Simulation summary

W2HgZn3O8 (P1), uniaxial strain ε = +1.2% along [001] by PBEsol -> static ε_r 20.3
InHg2AgSe2S2 (Cm) by r2SCAN -> calculated band-gap energy 0.00 eV
AgMgCl3 (R-3), +4.5% biaxial strain parallel to (0001) by r2SCAN (remark: without LO-TO splitting) -> highest optical phonon frequency at Γ 265 1/cm
ordered Sn0.125Si0.875 (Amm2), cell parameters taken from GeSi7 by HSE06 -> calculated direct gap E_g,dir 0.769 eV
Sc2MgGeO6 (P-3m1), -1.6% biaxial strain parallel to (0001) by M05-2X -> calculated direct gap E_g,dir 4.441 eV
ordered GeSe0.75Te0.25 (Cmmm) by LDA -> wavenumber of the lowest-lying optical phonon at the Brillouin zone centre (negative if imaginary) -97.78 1/cm
Cd7S3Te4 (Imm2) by BLYP (remark: doubtful: it includes the strain energy of another functional's geometry) -> formation enthalpy -0.56 eV per atom
VHf3C2Si2 (P3m1) by PET-OMat-S (machine-learned potential) -> elastic constant C44 135.1 GPa, ν_H 0.242, longitudinal sound velocity v_l (polycrystalline) 5.641 km/s, shear sound speed (polycrystalline) 3.293 km/s, Θ_D (elastic) 445.5 K
Cu3Si (Pm-3m) by vdW-DF-C09 -> calculated band-gap energy 0.00 eV
ZnPb3Se2Te2 (R3m) by GFN1-xTB (tight binding) -> volume per atom 27.0 Å^3/atom
Al3NiPtPdZr3 (P-6) by r2SCAN -> mean density of states in a window of roughly ±0.2 eV centred on E_F 0.333 states/eV per atom
PbCaO2S (P4mm) by SevenNet-l3i5 (machine-learned potential) -> G_H 22.42 GPa, polycrystalline Young's modulus (Hill) 58.90 GPa, elastic constant C11 83.66 GPa, elastic constant C12 49.17 GPa, elastic constant C13 27.97 GPa, elastic constant C33 97.18 GPa
Sc5GdTeO12 (P1) by HISS (remark: doubtful) -> harmonic mean of the directional hole effective masses 2.646 m₀
SnAuAg4 (C2) by MACE-MPA-0 (machine-learned potential) -> shear sound speed (polycrystalline) 1.323 km/s, Θ_D (elastic) 166.9 K
V2HfN (P4/nmm) by HSE06 -> volume per atom 12.6 Å^3/atom
Al2ScYN4 (C2/m), ε_biax = +2.4% in the (010) plane, all other strains zero by PBEsol -> static ε_r 42.4
W3C2 (R-3c) by r2SCAN (remark: doubtful) -> phonon contribution to the basal-plane electrical resistivity at room temperature 81.52 μΩ-cm, phonon-induced electrical resistivity in the c direction at room temperature 92.89 μΩ-cm, EPC constant λ 1.977, 300 K electron mean free path 1.188 nm
Pt2Nb (Immm) by optB88-vdW -> mean density of states in a window of roughly ±0.4 eV centred on E_F 0.570 states/eV per atom
LaPt3 (Pm-3m), on the lattice of LaSn3 by WC+SOC -> mean density of states in a window of roughly ±0.2 eV centred on E_F 1.098 states/eV per atom
Al2In2AsSb3 (P-4m2) by PET-OMAD-S (machine-learned potential) -> bulk elastic modulus 50 GPa
InPd3Ca2 (R-3m) by MACE-MPA-0 (machine-learned potential) -> formation enthalpy -0.73 eV per atom
Al2BPAs2 (P3m1), at p = 12 GPa by PBEsol (remark: without LO-TO splitting) -> highest optical phonon frequency at Γ 683 1/cm
ZnBa (Pm-3m) by MACE-MPA-0 (machine-learned potential) -> formation enthalpy -0.17 eV per atom
CoMnCaP2 (I-4m2) by PET-OMat-S (machine-learned potential) -> bulk elastic modulus 74 GPa
ZrSc3Sb2 (P-4m2) by PET-MAD-S 1.6 (machine-learned potential) -> elastic constant C44 37.31 GPa, ν_H 0.284, longitudinal sound velocity v_l (polycrystalline) 4.702 km/s, shear sound speed (polycrystalline) 2.581 km/s, Θ_D (elastic) 299.6 K
Ca2AsSb2 (Immm) by PBEsol -> bulk elastic modulus 51 GPa
ZnHg3Se2Te2 (R3m) by optPBE-vdW -> volume per atom 32.4 Å^3/atom
ordered AlP0.75As0.25 (I-42m) by GFN1-xTB (tight binding) -> wavenumber of the lowest-lying optical phonon at the Brillouin zone centre (negative if imaginary) 100.8 1/cm
InSrNaF6 (P312) by PBEsol (remark: doubtful: two programs disagree under PBEsol; without LO-TO splitting) -> highest optical phonon frequency at Γ 485 1/cm
AlGa5N6 (Pmm2) by r2SCAN (remark: without LO-TO splitting) -> highest optical phonon frequency at Γ 752 1/cm
1T-NbTe2 (P-3m1), uniaxial strain ε = -0.5% along [1-100] by rVV10 (remark: without LO-TO splitting) -> highest optical phonon frequency at Γ 245 1/cm; vs measured: unstrained NbTe2 (monoclinic distorted 1T, C2/m): highest zone-centre phonon 254.1 cm⁻¹ (Raman spectroscopy)
Al5Ge (Cmmm) by HSE06 (remark: doubtful: it includes the strain energy of another functional's geometry) -> formation enthalpy 0.09 eV per atom